DFT results

Sn3HgPb2S6 [P-31m]
functional: PET-MAD-S 1.6 (machine-learned potential)
remark: doubtful: the cell and its end members may not have kept one structure
mixing energy relative to SnHgS2 and SnPbS2 in the P-3m1 structure: 57.21 meV atom⁻¹

ordered CdSe0.75Te0.25 [Pm]
functional: DFT (r2SCAN)
ΔH_f: -0.7 eV per atom

ordered Mg0.5Hg0.5Se [Pmn2_1]
functional: HISS
remark: without LO-TO splitting
maximum zone-center phonon frequency (no LO-TO splitting): 268 1/cm

In4BiSb3 [P-43m], +0.8% uniaxial strain along [001]
functional: DFT (PBEsol)
lowest optical phonon frequency at Γ (imaginary shown as negative): 29.46 1/cm

L12 Mn3Ge
functional: SCAN+rVV10
electronic density of states near the Fermi level (within about 0.2 eV): 0.814 states/eV per atom
⟨v_F⟩: 1.874 10⁵ m/s
spin polarisation of the electronic states near the Fermi level: -17.01 %
largest atomic spin magnetic moment: 2.930 μ_B
expt.: ordered moment = 0.87 μB (powder, for Mn, saturation magnetisation per Mn)

GaInCu2Te2Se2 [Fmm2]
functional: B3LYP
calculated electronic band gap: 0.8 eV

AgIrTe4 [P2/m], at 1 GPa
functional: hybrid DFT (HSE06)
lowest optical phonon frequency at Γ (imaginary shown as negative): 57.83 1/cm

HfNa2BaSe3S [Cm]
functional: MACE-MPA-0 (machine-learned potential)
lowest optical phonon frequency at Γ (imaginary shown as negative): 46.00 1/cm

Cd2Mg2STe2Se [Amm2]
functional: rSCAN
ΔH_f: -1.0 eV per atom

SnAl2BaO6 [P-3m1]
functional: rVV10
lowest optical phonon frequency at Γ (imaginary shown as negative): 73.57 1/cm

SbAlO2S [P4mm]
functional: MACE-MPA-0 (machine-learned potential)
ΔH_f: -1.7 eV per atom

Ru2Si [Fm-3m]
functional: MS-B86bl
electronic density of states near the Fermi level (within about 0.2 eV): 1.108 states/eV per atom
⟨v_F⟩: 5.046 10⁵ m/s
directionally averaged bare plasma frequency: 7.774 eV
mean ρ_0 × λ over crystal directions: 4.883 10⁻¹⁶ Ω m²